| Crystal | Symmetry | Method | Result | experiment |
|---|---|---|---|---|
| Bi2O3 | P-3m1 | r2SCAN | crystallographic density Dx 10.10 g/cm3; energy relative to the most stable decomposition products 103 meV per atom; cohesive energy (E_coh) 3.80 eV per atom | Bi2O3 (P21/c): cohesive energy 3.61 eV per atom (heats of formation); Bi2O3 (α, P21/c): density 9.4 g/cm³ (X-ray density) |
| CdNi2O4 | I41/amd | r2SCAN | crystallographic density Dx 6.41 g/cm3; energy relative to the most stable decomposition products 14 meV per atom; cohesive energy (E_coh) 4.22 eV per atom; DOS at EF 0.05 per eV per atom | - |
| CsVI3 | P63/mmc | HSE06+D3 | mean atomic volume 36.7 Å³ per atom | volume 38.72 Å³/atom (diffraction) |
| NaMgGaF6 | R3 | r2SCAN+U | formation energy per atom -3.26 eV per atom | - |